GeO8SiSn2 (C2), -1% equibiaxial strain in (001); PBEsol; mean electron mass 0.45 electron masses
Hf2O8TiV (Cm); CHGNet 0.3.0+D3(BJ) (machine-learned potential); lowest optical phonon at the zone centre (negative if imaginary) -34.01 cm⁻¹
ordered WSe0.25Te1.75 (P3m1), -3% [1-100] uniaxial strain; LDA; mean electron mass 0.44 electron masses
SnO, sheet, +4.8% uniaxial strain along a shortest lattice vector; PBE; electron affinity 2.4 eV
ordered Al0.5In1.5O3 (R3); LDA; volume 11 Å³ per atom
As2O9Si3 (P6_3/m); MACE-MPA-0+D3(BJ) (machine-learned potential); elastic constant C44 20.01 GPa; Poisson's ratio (Hill average) 0.185
GeHf2O8Si (I-4); PBEsol; lattice constant a 4.788 Å; lattice constant c 10.44 Å; density 8.127 g/cm³; mean distance to the nearest neighbour 1.787 Å; shortest distance from Hf to its first shell of neighbours 2.097 Å; longest distance from Hf to its first shell of neighbours 2.283 Å
ordered Ge0.2Si0.8C (I-4m2), +0.8% equibiaxial strain in (001); LDA; mean electron mass 0.33 electron masses
monoclinic ZrO2 (P21/c); PBEsol (remark: doubtful); volume 12 Å³ per atom [experiment: volume 11.70 Å³/atom (diffraction)]
InO7ScSi2 (C2), +2% biaxial strain in (010), no Poisson relaxation; PBEsol; calculated smallest direct gap 3.370 eV
In2GaAl2P5 (R3m), +3.6% uniaxial strain along [1-100]; SevenNet-l3i5 (machine-learned potential); energy relative to the unstrained cell 8.857 meV/atom; uniaxial stress, positive in tension 3.536 GPa
ordered W0.5Mo0.5 (Cmmm); PBE; volume 16 Å³ per atom
ordered Cu2Sb0.5As0.5 (P4mm), +2% [100] uniaxial strain; PBEsol; density of states within about 0.2 eV of the Fermi level 0.316 states/eV per atom; energy relative to the unstrained cell 2.049 meV/atom; uniaxial stress, positive in tension 2.265 GPa
CaCl2H2Rb2 (P4/mmm); PBE+D3(BJ); energy of formation -1.4 eV per atom
4H-CSi, initial structure: P63mc, variant 1; PET-MAD-S 1.6 (machine-learned potential); energy of formation -0.3 eV per atom [experiment: formation enthalpy -66.6 kJ/mol (4H)]
CrMo5N6 (C2/m), -1% equibiaxial strain in (001); SevenNet-0 (machine-learned potential); volume 10 Å³ per atom
Na2NbO6Ta (R3), +3% biaxial strain in (0001), no Poisson relaxation; PBE (remark: without LO-TO splitting); top optical phonon 871 cm⁻¹
NiPSe3 (R3), +1.5% biaxial strain in (0001), no Poisson relaxation; rev-vdW-DF2; net moment 0.0 μB per atom
Al2La3O9Ti (P4/mmm); PBE; density of states within about 0.4 eV of the Fermi level 0.202 states/eV per atom; spin polarisation near the Fermi level 29.17 %; largest spin moment on one atom 0.512 μB
C2Mn7V (P4/mmm); MACE-MPA-0 (machine-learned potential); volume 11 Å³ per atom
HfZrO4 (P21/m), -0.8% biaxial strain in the (001) plane; PET-OMat-S+D3(BJ) (machine-learned potential); volume 11 Å³ per atom
As2CuGaRb (P-4m2), at 2 gigapascals; PET-MAD-S 1.6 (machine-learned potential); volume 25 Å³ per atom
Al2O6ScY (P-3m1), -3% biaxial strain in (0001), no Poisson relaxation; GLLB-SC; calculated band gap 7.4 eV
PtAl4 (Ccce); PBE; volume 18 Å³ per atom